Bi2Pt3 [#166]
functional: r2SCAN+rVV10
volume: 21 Å³ per atom

Sn2ClF3 [Cmcm]
functional: r2SCAN+rVV10
volume: 20 Å³ per atom
experiment: Sn2ClF3 (P212121): volume = 20.39 Å³/atom (diffraction)